Simulation summary

We ran DFT (r2SCAN) on alpha-SnS (space group Pnma) and found that its calculated band gap Eg is 1.2 eV. Experimentally, it has a band gap of 1.09 eV (orthorhombic, 300 K). We ran B3LYP on SrGeO3 (space group Pm-3m) and found that its a-axis lattice constant is 3.835 angstrom. We ran r2SCAN with independent particles and HSE06's gap, where absorption reaches 1 per μm on Sm2Ti2O5S2 (space group I4/mmm) (on the r2SCAN structure) (remark: 4f levels left out) and found that its calculated optical (excitonic) gap is 2.80 eV. When it is measured, the band gap is 2.0 eV. We ran vdW-DF-cx on cubic zinc(II) sulfide and found that its formation energy per atom is -0.8 eV atom⁻¹. In the lab, it shows a formation enthalpy of -205 kJ/mol (sphalerite). When rhombohedral caesium germanium chloride (space group R3m) is calculated with hybrid DFT (HSE06), the volume per atom is 34 Å3/atom. We ran vdW-DF2 on BaSn5 (space group P6/mmm) and found that its volume per atom is 35 Å3/atom. We ran r2SCAN+rVV10 on MgNb2O6 (space group Pbcn) and found that its cohesive energy per atom is 6.64 eV atom⁻¹. When terbium diboride (space group P6/mmm) is calculated with PBE+D3, the volume per atom is 12 Å3/atom. In experiments on it, the volume is 12.20 Å³/atom (diffraction). When grossular (Ca3Al2Si3O12) is calculated with revTPSS, the G (polycrystalline average) is 102 GPa, the orientation-averaged Young's modulus is 252 GPa, the orientation-averaged Poisson's ratio is 0.240, the single-crystal elastic constant C11 is 306 GPa, the single-crystal elastic constant C12 is 88.7 GPa and the single-crystal elastic constant C13 is 88.7 GPa. When Ca3Al2Si3O12 (Ia-3d) is measured, the shear modulus is 106.9 GPa (grossular garnet, 300 K, isotropic average), the Poisson's ratio is 0.24 (grossular), the C11 is 321.7 GPa (grossular, garnet, single crystal, 298 K, 99 mol% grossular) and the C12 is 91.2 GPa (grossular, garnet, single crystal, 298 K, 99 mol% grossular). We ran optB86b-vdW on CsCl-type TlBr (space group Pm-3m) and found that its volume per atom is 31 Å3/atom. Experiment gives it a volume of 31.52 Å³/atom (diffraction). We ran r2SCAN-L on Cu3SbSe3 (space group Pnma) and found that its formation energy per atom is -0.2 eV atom⁻¹. Measurements on it find a formation enthalpy of -164 kJ/mol (298 K, EMF). When PbB4O7 (space group Pmn21) is calculated with PET-OMat (a learned potential that was trained on PBE), at its own relaxed structure and not DFT's, the volume per atom is 9 Å3/atom. Measurements on it find a volume of 8.58 Å³/atom (293 K, diffraction).